We ran PET-OMat-S (machine-learned potential) on Bi3FeNi2S8 (space group R-3m, #166) and found that its incompressibility is 57 GPa.
We ran MACE-MPA-0 (machine-learned potential) on Sc2BiO4Br (space group P4/mmm) and found that its incompressibility is 83 GPa.
We ran SevenNet-l3i5+D3(BJ) (machine-learned potential) on WMoS2Se2 (space group Pm, #6) and found that its incompressibility is 56 GPa.
We ran PBE+D3(BJ) on HfZrN2I2 (space group R3m, #160) and found that its incompressibility is 54 GPa.
When Hf2Se3S (space group P-3m1, #164) is calculated with PBE+D3(BJ), the incompressibility is 37 GPa.
When In2Ga2Te3S (space group R3m, #160) is calculated with MACE-MPA-0+D3(BJ) (machine-learned potential), the incompressibility is 25 GPa.
We ran MACE-MPA-0 (machine-learned potential) on L10 AgPd and found that its incompressibility is 106 GPa.
In experiments on FeCoNi (alloy, Fm-3m), the bulk modulus is 177 GPa (from single-crystal sound velocities). When FeCoNi (space group I4mm, #107) is calculated with MEAM (force field), the incompressibility is 193 GPa.
When Mg4Sn3SiN8 (space group P3m1, #156) is calculated with MACE-MPA-0 (machine-learned potential), the incompressibility is 126 GPa.
When ZrOS (space group P213) is calculated with DFT-r2SCAN, the incompressibility is 143 GPa.
When Hf5ZrN8 (space group I-4, #82) is calculated with DFT-PBEsol, the incompressibility is 133 GPa.
When In2PSb (space group R3m, #160) is calculated with MACE-MPA-0 (machine-learned potential), the incompressibility is 48 GPa.
When InB3N4 (space group P-43m, #215) is calculated with PET-OMAD-S (machine-learned potential), the incompressibility is 270 GPa.
In experiments on WO3 (P21/c), the bulk modulus is 27 GPa. When h-tungstic oxide (space group P6/mmm, #191) is calculated with DFT-PBE, the incompressibility is 177 GPa.
As measured, BaFCl (P4/nmm) has a bulk modulus of 62 GPa. We ran DFT-r2SCAN on matlockite-type BaFCl and found that its incompressibility is 47 GPa.
When MoGeSi (space group C2/m) is calculated with DFT-PBEsol, the incompressibility is 199 GPa.